Computed values

NbZrN2 (P4/mmm, No. 123) was studied in GGA-PBEsol, where its electronic density of states near the Fermi level (within about 0.2 eV) equals 0.460 states/eV per atom and its avg. Fermi velocity vF equals 7.992 10⁵ m/s.
Experiment gives Mo0.25W0.75S2 (alloy, P63/mmc) a band gap of 2.27 eV (1 layer, 300 K, scanning tunnelling spectroscopy). MoW3S8 (Pmm2, No. 25) (biaxial ε∥ = -2.4%, (010) plane) was studied in GW (G0W0 from PBE), where its theoretical bandgap energy equals 1.30 eV.
TiC3O8 (C2, No. 5) was studied in GGA-PBEsol (remark: doubtful), where its harmonic average of the effective mass of holes over crystal directions equals 3.108 mₑ.
Within GGA-PBE, MoTaN2 (P3m1, No. 156) is found to have a V/N of 12.6 A^3/atom.